Computed values

crystal, symmetry, case, functional, volume [Å³ per atom], experiment
Cu3Au-type TaIr₃, -, -, LDA, 14, volume 14.70 Å³/atom (diffraction)
Hf₃V₄Fe₃Si₆, "P-62m, No. 189", -, GGA-PBE, 14, -
iridium oxide, "Pa-3, No. 205", "(111) biaxial strain, ε = -1%", GGA-PBEsol, 9, unstrained IrO2 (P42/mnm): volume 10.68 Å³/atom (diffraction)
NiAs-type MgTe, P63/mmc, -, r²SCAN, 26, MgTe (P63mc): volume 33.00 Å³/atom (diffraction)
gallium phosphide, "R-3m, No. 166", "(11-20) biaxial strain, ε = +0.5%", r²SCAN, 21, unstrained GaP (F-43m): volume 20.24 Å³/atom (diffraction)
Mg₆ZnS₇, "R-3m, No. 166", -, MACE-MPA-0 (machine-learned potential), 18, -
Mg₂CdZnO₄, "P4/mmm, No. 123", -, r²SCAN, 11, -
ScBAs₂, "Cm, No. 8", -, GGA-PBE, 18, -
InAuNiSn, "P3m1, No. 156", -, LDA, 19, -
Lu2ScMg9, P-3m1, -, PET-OMAD-S (machine-learned potential), 23, -
InYO₃, "P3m1, No. 156", -, revPBE, 14, InYO3 (P63cm): volume 13.86 Å³/atom (diffraction)
Pb2PtMoH12, C2/m, -, GGA-PBE, 12, -